DFT results

With GGA-PBEsol, we obtain for Cu2MgCl4 (P-42m, no. 111) an average volume per atom of 21.5 Å3/atom.

With SevenNet-0+D3(BJ) (machine-learned potential), we obtain for calcium squarate (I4_1/amd, no. 141) an average volume per atom of 13.5 Å3/atom.

Calculations on ordered Zr0.5Ti0.5NiGe2 (P4mm, no. 99) (under an applied pressure of 10 GPa) with r²SCAN yield an average volume per atom of 14.3 Å3/atom.

Calculations on Mg3SnO (Pm-3m, no. 221) with HSE yield an average volume per atom of 16.4 Å3/atom.

Calculations on VIrPb (F-43m, no. 216) with LDA yield an average volume per atom of 18.6 Å3/atom.

With r²SCAN, we obtain for tetragonal silicon disulfide (I-42d, no. 122) an average volume per atom of 22.3 Å3/atom. When SiS2 (I-42d) is measured, the volume is 21.34 Å³/atom (diffraction).

With r²SCAN, we obtain for TaGeSi (C2/c) an average volume per atom of 15.4 Å3/atom.

Calculations on In4NAs3 (Amm2, no. 38) (under biaxial strain of -1.5% in the (001) plane) with MACE-MPA-0 (machine-learned potential) yield an average volume per atom of 25.3 Å3/atom.

Calculations on MgFePt2 (P4/mmm) with MACE-MPA-0 (machine-learned potential) yield an average volume per atom of 15.0 Å3/atom.

Calculations on YAgO2 (P6_3/mmc, no. 194) (under an applied pressure of 16 GPa) with LDA yield an average volume per atom of 14.0 Å3/atom.

With HISS+SOC, we obtain for MgSc3Ir2 (P4/mmm, no. 123) an average volume per atom of 19.5 Å3/atom.

With GGA-PBEsol, we obtain for LuAP (P2_1/m, no. 11) an average volume per atom of 12.9 Å3/atom.

With PET-OMat-S+D3(BJ) (machine-learned potential), we obtain for ordered In0.2Al0.8N (R-3m, no. 166) (under biaxial strain of +1.6% in the (0001) plane) an average volume per atom of 9.3 Å3/atom.

Calculations on Cs2RbNi3H9 (R-3m) with HSE yield an average volume per atom of 13.2 Å3/atom.

Calculations on HfTaGe4 (C2/m, no. 12) with GGA-PBEsol yield an average volume per atom of 16.7 Å3/atom.

With HSE06+D3(BJ), we obtain for PtSnS4 (C2/m, no. 12) an average volume per atom of 19.7 Å3/atom.